Calculated properties

Crystal & Space group & Case & Functional & Remark & Result & expt. \\
\hline
GaIn7Se5Te3 & P3m1 & -1.5% biaxial strain in the (0001) plane & HSE06+D3 & - & strain normal to the (0001) plane 0.999 % & - \\
Cl6Hf2Li & P-31m & at 0.5 GPa & HISS & - & calculated band gap 0.00 eV & - \\
COSe & R3m & +3% biaxial strain in the (10-10) plane & SevenNet-l3i5+D3(BJ) (machine-learned potential) & - & lowest optical phonon at the zone centre (negative if imaginary) 39.88 cm⁻¹ & - \\
F2NbO8Ti2V & Cm & on the lattice of Zr2NbVO8F2 & DFT-r2SCAN & doubtful & mean electron mass 2.14 electron masses & - \\
Fe2Ni3PdRe4 & P4mm & - & DFT (LDA) & - & density of states within about 0.2 eV of the Fermi level 1.109 states/eV per atom; spin polarisation near the Fermi level 10.05 %; largest spin moment on one atom 1.782 μB & - \\
BiTe3Y4 & Pmmm & - & DFT-r2SCAN & - & density of states within about 0.4 eV of the Fermi level 0.504 states/eV per atom; energy relative to the I4/mmm order 1.598 meV/atom & - \\
C2H8CdI2N4Te2 & P21/c & - & HSE06+D3 & - & volume 18.5 Å³ per atom & - \\
MoS2Se2Te2W2 & P3m1 & -1.5% biaxial strain in the (0001) plane & rev-vdW-DF2 & - & volume 21.3 Å³ per atom & - \\
lithium thioantimonite & R-3 & +2% biaxial strain in the (0001) plane & DFT-PBEsol & - & mean electron mass 0.82 electron masses & - \\
AlLuPd & Pnma & - & DFT-HSE06 & - & calculated band gap 0.00 eV & - \\
AuGe4 & Ccce & -1.2% biaxial strain in the (010) plane & DFT-PBEsol & - & volume 18.5 Å³ per atom & - \\
ScSeO & P-1 & - & DFT-r2SCAN & - & energy of formation -2.49 eV per atom & - \\
Pb4Se2Sn3Te5 & R3m & -1.5% biaxial strain in the (0001) plane & DFT-r2SCAN & - & calculated band gap 0.37 eV & - \\
BaNa2Se4Si & I-42m & - & PBEsol+D3 & - & energy of formation -1.26 eV per atom & - \\
As2In2ORb2 & C2/m & - & TASK & - & median energy of the optical transitions 5.517 eV & - \\
AlAsGaP & P3m1 & - & DFT-HSE06 & - & mean electron mass 0.26 electron masses & - \\
C10H14MgN4O8 & P-1 & +1.5% biaxial strain in the (001) plane & SevenNet-l3i5+D3(BJ) (machine-learned potential) & - & energy relative to the unstrained cell 0.346 meV/atom; mean in-plane stress, positive in tension 0.407 GPa & - \\
Mg3MoN4 & Pmn21 & +1.5% biaxial strain in the (010) plane, other dimensions held & DFT-r2SCAN & doubtful & mean electron mass 2.59 electron masses & - \\
Cd3S3SeZn & Amm2 & - & DFT-r2SCAN & - & volume 24.7 Å³ per atom & - \\
4H-zinc sulfide & - & +1% biaxial strain in the (11-20) plane, other dimensions held & WC & - & calculated band gap 1.77 eV & unstrained ZnS (4H, P63mc): band gap = 3.85 eV \\
Fe3MnNi12 & P4/mmm & +1% uniaxial strain along [110] & DFT-PBEsol & - & mean transverse strain -0.273 % & - \\
Sr2Ni3Sb4 & P-4m2 & - & PET-OMat-S (machine-learned potential) & - & energy of formation -0.53 eV per atom & - \\
osmium tetrachloride & Cmmm & - & HSEsol & - & calculated band gap 1.86 eV & - \\
tungsten disulfide & P-6m2 & at 1 GPa & GFN1-xTB (tight binding) & doubtful: it relaxed to a cell whose proportions differ from the given one's by over 8% & volume 17.2 Å³ per atom & WS2 (R3m) at ambient pressure: volume = 17.74 Å³/atom (diffraction) \\
LuNdO2 & R-3m & - & SevenNet-0 (machine-learned potential) & - & shear modulus (Hill average) 53.23 GPa; Young's modulus (Hill average) 138.0 GPa; elastic constant C11 199.5 GPa; elastic constant C12 107.5 GPa; elastic constant C13 63.87 GPa; elastic constant C33 164.2 GPa & - \\
Ba3SnO5 & P-43m & on the lattice of Ba3GeO5 & DFT-HSE06 & - & Poisson's ratio (Hill average) 0.408; longitudinal speed of sound in a polycrystal 4.566 km/s; transverse speed of sound in a polycrystal 1.798 km/s; elastic Debye temperature 227.0 K & - \\
C10H6Cl6N2O2 & P-1 & - & GW (G0W0 from r2SCAN) & - & calculated smallest direct gap 5.003 eV & - \\
Ga4Al2AsSb5 & C2 & -1% biaxial strain in the (001) plane & DFT-PBEsol & - & mean electron mass 0.04 electron masses & - \\
BiSbSrZn & I4/mmm & - & DFT-HSE06 & - & energy of formation -0.62 eV per atom & - \\
Ag2Co2In3Sb3 & P3m1 & at 8 GPa & HSE12s & - & volume 19.5 Å³ per atom & - \\
Al5As6Ga & Pmm2 & +1.2% biaxial strain in the (001) plane & DFT-PBEsol & - & calculated smallest direct gap 1.196 eV & - \\
InS2Sb & C2/m & - & PET-OMat-S (machine-learned potential) & - & energy of formation -0.36 eV per atom & - \\